Calculated properties

When RbB3O5 (P212121) is measured, the volume is 12.75 Å³/atom (diffraction).
Q: What does r2SCAN give for rubidium triborate (RbB₃O₅) (P2₁2₁2₁, No. 19)?
A: The volume per atom is 12 A^3/atom.

In experiments on Ba2BrCuO2 (R-3m), the volume is 25.94 Å³/atom (diffraction).
Task: estimate the optB86b-vdW result for Ba₂BrCuO₂ (R3̄m, No. 166).
Answer: volume per atom 26 A^3/atom

Q: What does PBE give for ScSnZr₂ (P4/mmm, No. 123)?
A: The volume per atom is 22 A^3/atom.

Q: What does r2SCAN+rVV10 give for KLiHgS2 (I-4m2)?
A: The volume per atom is 23 A^3/atom.

Measurements on Sb2Te3 (R-3m) find a volume of 31.97 Å³/atom (302 K, diffraction).
Task: estimate the optB86b-vdW result for antimony telluride (Sb₂Te₃) (P3̄m1, No. 164).
Answer: volume per atom 33 A^3/atom

When BrInSb2Se4 (C2/m) is measured, the volume is 27.35 Å³/atom (293 K, diffraction).
Q: What does HSE06+D3 give for BrInSb₂Se₄ (C2/m, No. 12)?
A: The volume per atom is 26 A^3/atom.

Task: estimate the r2SCAN result for Si₂SrTc₂ (I4/mmm, No. 139).
Answer: volume per atom 19 A^3/atom

In experiments on Ti2N (P42/mnm), the volume is 12.37 Å³/atom (diffraction).
Q: What does r2SCAN+rVV10 give for anti-rutile dititanium nitride?
A: The volume per atom is 12 A^3/atom.

Q: What does r2SCAN give for FeNiPt₂ (P4/mmm, No. 123)?
A: The volume per atom is 14 A^3/atom.

Experiment gives KAlO2 (Pbca) a volume of 14.35 Å³/atom (300 K, diffraction).
Q: What does r2SCAN give for potassium aluminate (KAlO₂) (Pbca, No. 61)?
A: The volume per atom is 14 A^3/atom.

Task: estimate the r2SCAN result for BaBe₂O₈P₂ (C2/c, No. 15).
Answer: volume per atom 13 A^3/atom

Task: estimate the r2SCAN result for Ni₄P₂Y (P4₂/mnm, No. 136).
Answer: volume per atom 13 A^3/atom

Task: estimate the r2SCAN result for Ga₂K (Imma, No. 74).
Answer: volume per atom 24 A^3/atom

Q: What does r2SCAN+rVV10 give for AuCrSe₂ (R3̄m, No. 166)?
A: The volume per atom is 22 A^3/atom.

Task: estimate the rev-vdW-DF2 result for Sr2Bi2IBr (P4/nmm).
Answer: volume per atom 34 A^3/atom

Q: What does r2SCAN give for Au₃Ba₂Ge₅ (Ibam, No. 72)?
A: The volume per atom is 23 A^3/atom.

Q: What does r2SCAN give for B₄BeNi₄ (P4̄m2, No. 115)?
A: The volume per atom is 8 A^3/atom.

Task: estimate the r2SCAN result for Ga₂InSe₃ (Cm, No. 8).
Answer: volume per atom 27 A^3/atom

Task: estimate the r2SCAN+rVV10 result for Cd₄RbSb₃ (P4/mmm, No. 123).
Answer: volume per atom 31 A^3/atom

Task: estimate the r2SCAN result for cesium azide (CsN₃) (R3̄m, No. 166).
Answer: volume per atom 21 A^3/atom

Q: What does LDA give for SnZr₇ (I4/mmm, No. 139)?
A: The volume per atom is 21 A^3/atom.

Measurements on CuS2 (P21) find a volume of 15.46 Å³/atom (293 K, diffraction).
Q: What does r2SCAN give for CuS2 (Pnnm)?
A: The volume per atom is 16 A^3/atom.

In the lab, CaO5Te2 (P21/c) shows a volume of 16.87 Å³/atom (293 K, diffraction).
Q: What does r2SCAN+rVV10 give for CaO₅Te₂ (Pbcn, No. 60)?
A: The volume per atom is 17 A^3/atom.

Task: estimate the r2SCAN+rVV10 result for epsilon-NiIn (P6/mmm).
Answer: volume per atom 17 A^3/atom